K2Zn(CN)4 [Fd-3m] by PBE -> theoretical direct band gap 6.14 eV
Ba2YTaO6 [Fm-3m] by HSE06 -> theoretical direct band gap 5.00 eV; vs measured: band gap 4.6 eV (powder, diffuse reflectance)
orthorhombic HgBaS2 [Pmc21, #26] by HSEsol -> theoretical direct band gap 2.01 eV
zircon-type LuPO4 [I41/amd, #141] by HSE06 -> theoretical direct band gap 7.99 eV; vs measured: band gap 8.27 eV (approximate)
CaCl2-type CaBr2 [Pnnm, #58] by B3LYP -> theoretical direct band gap 5.91 eV
chalcopyrite CdSiAs2 by optB86b-vdW -> theoretical direct band gap 0.50 eV; vs measured: band gap 1.55 eV
orthorhombic ScLaO3 [Pnma, #62], on the r2SCAN structure by r²SCAN with spin-orbit coupling -> theoretical direct band gap 4.49 eV; vs measured: band gap 6.0 eV (onset of optical conductivity)
rhombohedral PbCs4Br6 by HSE06 -> theoretical direct band gap 4.80 eV; vs measured: optical gap 3.9 eV (Pb2+ A-band transition energy)